| crystal | symmetry | case | functional | V/N [A^3/atom] | experimental value |
|---|---|---|---|---|---|
| CaZnSi2N4 | I-4 | - | DFT-PBEsol | 11 | - |
| tetragonal AlGaSe₅ | I-4 | - | DFT-r2SCAN | 25 | - |
| MoPt3 | Pmmn | +0.8% biaxial strain in the (100) plane | DFT-PBEsol | 15 | - |
| LiCuAl2Se4 | I-4 | - | DFT-PBEsol | 22 | - |
| monoclinic Zn₃STeSe | Cc | - | Stillinger-Weber (force field) | 24 | - |
| AlBN2 | Pmn21 | at 12 GPa | vdW-DF3-opt1 | 8 | - |
| L12 VRh₃ | - | - | PET-OMAD-S (machine-learned potential) | 13 | volume 13.55 Å³/atom (diffraction) |
| PdCoSi2 | P21 | - | MACE-MPA-0 (machine-learned potential) | 12 | - |
| monoclinic Pb₂MgSnSe₄ | P2/m | - | r²SCAN+rVV10+SOC | 26 | - |
| tetragonal PtSO₄ | I-4 | - | PET-MAD-S 1.6 (machine-learned potential) | 12 | - |
| HfSe2 | R-3m | at 0.5 GPa | DFT (LDA) | 24 | - |
| SrGe4Se2S3 | Immm | - | PET-OMAD-S (machine-learned potential) | 22 | - |
| rhombohedral Zr₄Cr | R-3m | - | MACE-MPA-0 (machine-learned potential) | 21 | - |
| Sc2SbBi | P63/mmc | +1.5% biaxial strain in the (0001) plane | DFT-HSE06 | 27 | - |
| Sc3HfZr2Ni6 | C2/m | - | r²SCAN+rVV10 | 16 | - |
| orthorhombic In₂S | Cmcm | biaxial ε_∥ = -3%, (001) plane | DFT-HSE06 | 24 | - |
| trigonal BaHfAs₂O₈ | P-3 | - | DFT-r2SCAN | 15 | - |
| orthorhombic Ta₂Nb₂Mn | Fmmm | - | r²SCAN+rVV10 | 16 | - |
| trigonal SrAg₂S₂ | P-3m1 | - | MS1 | 23 | - |
| tetragonal CaAu₂Si₂ | I4/mmm | - | r²SCAN+SOC | 19 | volume 18.70 Å³/atom (diffraction) |
| B2 CaPd | - | - | DFT-HSE06 | 22 | - |
| W3Rh | Pm-3n | - | DFT-PBEsol | 15 | - |
| monoclinic SrAsH | P2₁/m | - | PBEsol+D3 | 21 | - |
| tetragonal Zr₂Ti₂GeSi | P4mm | - | vdW-DF-cx | 18 | - |